Computed values

ordered Sb2S1.5Se1.5, two-dimensional structure, strained +2% along both in-plane axes by DFT-r2SCAN (remark: doubtful) -> valence band maximum below the vacuum level 5.83 eV
HfSSe [P-3m1, #164], under 2 GPa by DFT (LDA) -> atomic volume 21.0 Å³ per atom
Fe2Mn [Cmmm, #65] by DFT-PBE -> first-shell Mn bond distance (max.) 2.840 Å
NiPdGeSi [Pm, #6] by r2SCAN+rVV10 -> calculated electronic band gap 0.00 eV
ordered LiTa0.5Nb0.5O3 [R3, #146] by DFT-PBE -> ΔHf -2.64 eV atom⁻¹
TiSnS2Se2 [Cm], -3.6% uniaxial strain along [100] by PET-OMat-S (machine-learned potential) -> strain energy 5.010 meV atom⁻¹, σ (uniaxial, tension positive) -1.878 GPa
Ge2N2O [Cmc21] by PBE+D3(BJ) -> atomic volume 13.9 Å³ per atom [experiment: volume = 13.68 Å³/atom (diffraction)]
CdMg4SeTe4 [R-3m] by DFT-PBEsol -> calculated electronic band gap 0.00 eV